Computed values

With r2SCAN+D3(BJ), we obtain for O (Cmme) a crystal density of 2.255 g/cm^3 and a length of lattice vector a of 2.999 angstrom. In the lab, O2 (solid, Pm-3n) shows a density of 1370 kg/m³ (54.36 K, at the triple point).

With LMBJ, we obtain for AgInTe3Zn (Cm, monoclinic) an electron effective mass m* of 0.13 m_e.

Calculations on Ba2IrO4 (I4/mmm, tetragonal) with r²SCAN yield a crystal density of 8.207 g/cm^3, a ⟨d_NN⟩ of 2.214 angstrom, a length of lattice vector a of 4.011 angstrom, a unit-cell edge length c of 13.36 angstrom and a mean bond length between the Ba site and its 9 nearest neighbours of 2.799 angstrom. Experimentally, Ba2IrO4 (I4/mmm) has a = 4.03, c = 13.333 Å (K2NiF4-type layered perovskite, tetragonal).

With LDA, we obtain for C9H11NS3 (P1, triclinic) (remark: doubtful) an electron effective mass m* of 3.85 m_e.

With SevenNet-0 (machine-learned potential), we obtain for Ca2GaN2Tl (P4mm, tetragonal) an elastic stiffness coefficient c44 of 22.82 GPa, a Hill-averaged Poisson ratio of 0.302, a polycrystalline P-wave velocity of 3.830 km s⁻¹, a transverse elastic wave velocity in the polycrystal of 2.041 km s⁻¹ and a Θ_D (elastic) of 259.8 K.

With PBEsol, we obtain for Ba3Hf2S7 (I4/mmm) a cell volume per atom of 25.5 Å³/atom.

With optB88-vdW, we obtain for CuGe4Se3Te2 (I4mm, tetragonal) (at 4 GPa) a cell volume per atom of 22.9 Å³/atom.

Calculations on Ti2SiBiTe2 (P-4m2) with optB88-vdW yield a ΔE_f of -0.31 eV per atom.

Calculations on Mo3Rh (Pm-3n, cubic) with PBEsol yield an electronic density of states near the Fermi level (within about 0.2 eV) of 1.249 states/eV per atom.

With r²SCAN, we obtain for Cd5Hg6Se4Te8Zn (Fmm2, orthorhombic) (shear strain of +1.2% between the [100] and [010] directions) an E_strain of 0.137 meV/atom and a shear stress τ of 0.110 GPa.

With LDA, we obtain for CuHfSn (P63/mmc, hexagonal) (remark: doubtful: it includes the strain energy of another functional's geometry) a ΔE_f of -0.28 eV per atom.

With r2SCAN+D3(BJ), we obtain for TaW3S4Te4 (Pm) a cell volume per atom of 22.2 Å³/atom.

With PET-OMAD-S (machine-learned potential), we obtain for BiSTe (C2/m, monoclinic) (under biaxial strain of -2% in the (001) plane) a cell volume per atom of 28.7 Å³/atom.

Calculations on F6MoSb (P3, trigonal) with r²SCAN (remark: not the ground state) yield a net magnetization of 0.38 μB/atom.

With r2SCAN+D3(BJ), we obtain for C5H13O3P (P21/c) (at 1 GPa) an electron effective mass m* of 0.66 m_e.

Calculations on Ag2Cl5In (Cmcm, orthorhombic) with HSE06 yield a theoretical bandgap energy of 2.55 eV.

With r²SCAN, we obtain for gallium monosulfide (P63/mmc, hexagonal) (NiAs-type before relaxation) a cell volume per atom of 17.9 Å³/atom.

Calculations on MoNb5Sn2 (P-4m2, tetragonal) ((001) in-plane biaxial strain of -3%, no out-of-plane cell relaxation) with r²SCAN yield a theoretical bandgap energy of 0.00 eV.

With MACE-MPA-0 (machine-learned potential), we obtain for CuGeSbSe (R3m, rhombohedral) a K_0 of 49 GPa.

With LDA, we obtain for Br7STa3 (Cm, monoclinic) a theoretical bandgap energy of 0.76 eV.

With rSCAN, we obtain for CoCu (C2) a net magnetization of 0.87 μB/atom.

With GLLB-SC, we obtain for krypton (Fm-3m, cubic) (at 1 GPa) an electron effective mass m* of 0.48 m_e. Experimentally, Kr (solid, Fm-3m) at ambient pressure has an electron mass of 0.5 m_e (from Wannier series of methyl iodide impurity, impurity absorption spectra).

Calculations on Al4PSb3 (R3m) with r²SCAN yield a theoretical E_g^dir of 0.666 eV.

With HSE06+D3, we obtain for C18H10Cl2 (P-1, triclinic) (at 2 GPa) a largest Cl–ligand distance in the first coordination shell of 1.712 angstrom and a volume change of -11.50 %.